DFT results

Within PBE0@PBE, In3GaP4 in P-43m is found to have a calculated direct gap Eg,dir of 1.922 eV. Experiment gives In0.75Ga0.25P (P63mc) a band gap of 1.6 eV (nanostructure, 10 K, photoluminescence assigned to band-to-band emission). trigonal ScIn3N4 in No. 156 (+0.8% (0001) biaxial strain) was studied in DFT-HSE06, where its calculated direct gap Eg,dir equals 1.579 eV. Within PBE0, A-type Y2O3 in P-3m1 is found to have a calculated direct gap Eg,dir of 6.622 eV. Measurements on Y2O3 (Ia-3) find a band gap of 5.6 eV (approximate value). CdGeI4 in Pm (-1.5% uniaxial strain along [010]) was studied in HSE06@PBE, where its calculated direct gap Eg,dir equals 2.941 eV. Within DFT-PBEsol, LaYO3 in P3m1 (at 10 GPa) is found to have a calculated direct gap Eg,dir of 4.318 eV. Within DFT-PBEsol, LaScTa2O8 in Cm (+2% biaxial strain in the (001) plane, other dimensions held) is found to have a calculated direct gap Eg,dir of 3.639 eV. Within PBE0@PBE, γ-Li3AsO4 (+1.5% biaxial strain parallel to (001), zero out-of-plane strain) is found to have a calculated direct gap Eg,dir of 6.715 eV. Within DFT-PBEsol, rhombohedral GaAlPAs in No. 160 (+0.5% (11-20) biaxial strain) is found to have a calculated direct gap Eg,dir of 1.195 eV. hexagonal SnO2 in No. 180 was studied in DFT-PBE, where its calculated direct gap Eg,dir equals 1.891 eV. When SnO2 (P42/mnm) is measured, the band gap is 3.6 eV (bulk). Within DFT-PBE, rhombohedral B2NP in No. 160 (+0.75% (0001) biaxial strain) is found to have a calculated direct gap Eg,dir of 1.318 eV. InGaAl2O6 in Cm (-1.5% biaxial strain in the (010) plane) was studied in PBE+D3(BJ), where its calculated direct gap Eg,dir equals 2.989 eV. Within PBEsol0, monoclinic InTaCl8 in No. 3 is found to have a calculated direct gap Eg,dir of 4.578 eV. In2GaAlO6 in Cm (+2.25% shear strain between [100] and [010]) was studied in HSE06@PBE, where its calculated direct gap Eg,dir equals 3.189 eV. Within DFT-HSE06, SnSi7 in P-43m (-1% biaxial strain in the (001) plane) is found to have a calculated direct gap Eg,dir of 0.702 eV. vacancy-ordered double perovskite Cs2PtI6 was studied in DFT-PBE, where its calculated direct gap Eg,dir equals 0.353 eV. In experiments on it, the optical gap is 1.3 eV (powder, UV-vis-NIR with integrating sphere). AgAl5S8 in F-43m (at 9 GPa) was studied in PBE+D3(BJ), where its calculated direct gap Eg,dir equals 1.684 eV.